* K2GeAs2 (space group Ibam), +2% biaxial strain in the (001) plane: DFT (PBEsol) d_max from K to its first coordination shell 3.582 Å, lattice strain perpendicular to the (001) planes -0.464 %
* 4H-germanium: PET-OMAD-S (machine-learned potential) volume 22.8 A^3/atom; vs experimental value: Ge (Fd-3m): volume 22.63 Å³/atom (298 K, diffraction)
* trigonal Pb3Si5C4 (space group P3m1): DFT (PBEsol) formation energy per atom 0.72 eV atom⁻¹
* hexagonal Ba3CrN3 (space group P63/m), at 5 GPa: DFT (PBE) unit-cell parameter a 7.983 Å, c-axis length 5.432 Å, theoretical density 5.606 g/cm³, ⟨dNN⟩ 2.171 Å, Ba-site bond length averaged over the 5 nearest neighbours 2.855 Å; vs experimental value: Ba3CrN3 (P63/m) at ambient pressure: a = 8.201, c = 5.497 Å (single crystal, single-crystal X-ray diffraction)
* orthorhombic titanium monosilicide (space group Cmmm): DFT (PBE) DOS within ~0.2 eV of EF 0.536 states/eV per atom
* cubic Cr6AlSi (space group Pm-3): DFT-LDA calculated VBM–CBM gap 0.00 eV
* orthorhombic Ti2NF2Cl (space group Pmmm), -1% [010] uniaxial strain: DFT (PBEsol) unit-cell parameter a 3.033 Å, unit-cell parameter b 3.856 Å, c-axis length 6.717 Å, theoretical density 3.872 g/cm³, ⟨dNN⟩ 2.056 Å, min. F–1NN distance 1.945 Å
* trigonal HfZr2O6 (space group P-3m1), at 2 GPa: DFT (PBE) volume 11.0 A^3/atom
* tetragonal FeCu3Co4Mn4Ni4 (space group I4mm), at 2.5 GPa: r2SCAN meta-GGA magnetization M 1.60 μ_B/atom
* rhombohedral HfZr2WCl12 (space group R-3m): DFT-LDA unit-cell parameter a 6.848 Å, c-axis length 33.45 Å, theoretical density 3.558 g/cm³, ⟨dNN⟩ 2.385 Å
* rhombohedral gallium monosulfide (space group R3m): PBE+D3(BJ) conduction-band effective mass 0.43 m₀
* orthorhombic bismuth orthotantalate (space group Pbcn): PET-OMat-S (machine-learned potential) volume 14.6 A^3/atom; vs experimental value: BiTaO4 (Pnna): volume 13.72 Å³/atom (diffraction)